First-principles data

GGA-PBEsol predicts that stannite copper manganese tin sulfide in I-42m (biaxially strained by +1.5% in the (001) plane) has an average volume per atom of 19.8 Å³/atom.
GGA-PBE predicts that Li3Co4O4F3 in I4/mmm (-1% biaxial strain in the (001) plane) has an average volume per atom of 9.1 Å³/atom.
PBE+D3 gives tetragonal SrPbSn<sub>2</sub>O<sub>6</sub> in I-42m an average volume per atom of 14.0 Å³/atom.
r²SCAN predicts that BC8 germanium has an average volume per atom of 21.1 Å³/atom. Measurements on Ge (Fd-3m) find a volume of 22.64 Å³/atom (298 K, diffraction).